First-principles data

Formula & Symmetry & System & Method & Result & measured \\
\hline
PbGe5 & C2/m & - & PBE & mean atomic volume 26.7 Å³ per atom & - \\
wurtzite cadmium selenide & - & - & revPBE+D3(BJ) & C33 78.68 GPa; C44 9.07 GPa; Poisson's ratio (Hill) 0.410; aggregate compressional wave velocity V_P 3.442 km s⁻¹; isotropic aggregate V_S 1.347 km s⁻¹; Debye temperature from elastic constants 148.7 K & C33 84.5 GPa (wurtzite), C44 13.2 GPa (at room temperature, on a single crystal), Poisson's ratio 0.37, longitudinal speed of sound 3.63 km/s, transverse speed of sound 1.59 km/s, Debye temperature 181 K \\
Ti3ZrS8 & C222 & - & PBE & formation energy per atom -1.22 eV atom⁻¹ & - \\
PtSn3S6Se2 & Cm & at a pressure of 3 GPa & HSE06@PBE & theoretical VBM–CBM gap 1.33 eV & - \\